Q: What does PBEsol give for ordered Sn0.8Ge0.2Se (I4)?
A: The lattice constant a is 9.297 Å, the lattice constant c is 5.916 Å, the density is 6.121 g/cm³ and the mean distance to the nearest neighbour is 2.821 Å.

Q: What does MACE-MPA-0 (machine-learned potential) give for TiMo2Pt (F-43m)?
A: The formation energy is -0.25 eV/atom.

Task: estimate the BEEF-vdW result for Al2ZnHf (I4/mmm).
Answer: calculated band gap 0.00 eV

Task: estimate the PBEsol result for BiInRb2I6 (R-3) (remark: without LO-TO splitting).
Answer: highest zone-center phonon frequency 109 cm-1

Task: estimate the LDA result for TiZrCa2O6 (C2/m) (remark: doubtful: it includes the strain energy of another functional's geometry).
Answer: formation energy -3.63 eV/atom

Q: What does r2SCAN give for Al4Ni2ScCa (Amm2) (at the lattice parameters of YScNi2Al4)?
A: The phonon-limited resistivity at 300 K is 21.8 μΩ cm.

Q: What does SCAN+rVV10 give for yttrium orthoaluminate (Imma) (-2% uniaxial deformation along [100])?
A: The volume is 9.9 Å³/atom.
Experimentally, unstrained YAlO3 (P63/mmc) has a volume of 12.34 Å³/atom (diffraction).

Q: What does PBEsol give for BaZrP2O8 (P-3m1) (remark: without LO-TO splitting)?
A: The highest zone-center phonon frequency is 1182 cm-1.

Q: What does r2SCAN give for Al5ScN6 (P-4m2) ((110) in-plane biaxial strain of +1.6%, no out-of-plane cell relaxation)?
A: The mean distance to the nearest neighbour is 1.937 Å, the shortest distance from Al to its first shell of neighbours is 1.921 Å and the longest distance from Al to its first shell of neighbours is 1.926 Å.

Q: What does HSE06 give for Ag2CsBr3 (Immm)?
A: The calculated smallest direct gap is 3.241 eV.

Task: estimate the PET-OMAD-S (machine-learned potential) result for AlTi4Ge (I422).
Answer: shear modulus (Hill average) 59.82 GPa, Young's modulus (Hill average) 152.3 GPa, elastic constant C11 165.8 GPa, elastic constant C12 85.72 GPa, elastic constant C13 73.21 GPa and elastic constant C33 212.5 GPa

Q: What does r2SCAN give for famatinite Cu3SbS4 ((100)-plane biaxial strain: +1.6%)?
A: The lattice constant c is 10.91 Å, the density is 4.670 g/cm³, the mean distance to the nearest neighbour is 2.315 Å, the shortest distance from Sb to its first shell of neighbours is 2.447 Å, the longest distance from Sb to its first shell of neighbours is 2.447 Å and the strain normal to the (100) plane is -2.013 %.
Experimentally, unstrained Cu3SbS4 (famatinite, I-42m) has a density of 4.635 g/cm³ (300 K). Experimentally, unstrained Cu3SbS4 (tetragonal famatinite, I-42m) has a = 5.384, c = 10.762 Å (ceramic, 300 K, powder XRD).